TaSi5Ge6 (P-4m2) by PBEsol → cell length a 3.907 Å, unit cell dimension c 17.14 Å, volumetric mass density 4.803 g cm⁻³, average nearest-neighbor distance 2.409 Å, shortest Ge nearest-neighbour distance 2.395 Å, d_max from Ge to its first coordination shell 2.535 Å
NaRu3Si2 (P6/mmm) by r²SCAN (remark: doubtful: it includes the strain energy of another functional's geometry) → formation energy per atom -0.08 eV atom⁻¹
Al3NPAs (P3m1), -2.4% biaxial strain in the (0001) plane by LDA → strain energy 11.09 meV per atom, average of the two in-plane principal stresses (tension taken as positive) -4.388 GPa
Sr2CuO2I2 (I4/mmm), -1.6% uniaxial strain along [110] by LDA → volume 21.4 Å3/atom
tungsten(IV) sulfide (P63/mmc), +1.2% biaxial strain in the (0001) plane by PBE+D3(BJ) → computed bandgap energy 0.88 eV [measured: unstrained WS2 (P63/mmc): band gap 1.35 eV (indirect)]
WPtSi (Amm2) by r²SCAN → electronic density of states near the Fermi level (within about 0.4 eV) 0.518 states/eV per atom
MgCdPI (P3m1), +0.5% biaxial strain in the (0001) plane by PBEsol+D3(BJ) → strain energy 0.537 meV per atom, average of the two in-plane principal stresses (tension taken as positive) 0.587 GPa
Fe2GaP (P21) by PET-OMat-S (machine-learned potential) → formation energy per atom -0.28 eV atom⁻¹
AlB5N3As3 (C2), on the lattice of AlB5N3P3 by PBE+D3(BJ) → average nearest-neighbor distance 1.619 Å, avg. 1NN shell distance (As site) 1.981 Å
GeBi2In2Te7 (P-3m1) by rVV10 → volume 33.4 Å3/atom
cubic CsPbF3 (Pm-3m), +2% biaxial strain in the (001) plane by PBE → volume 24.2 Å3/atom [measured: unstrained CsPbF3 (Pm-3m): volume 21.77 Å³/atom (diffraction)]
CdSc2S4 (I-4) by PET-OMAD-S+D3(BJ) (machine-learned potential) → volume 24.2 Å3/atom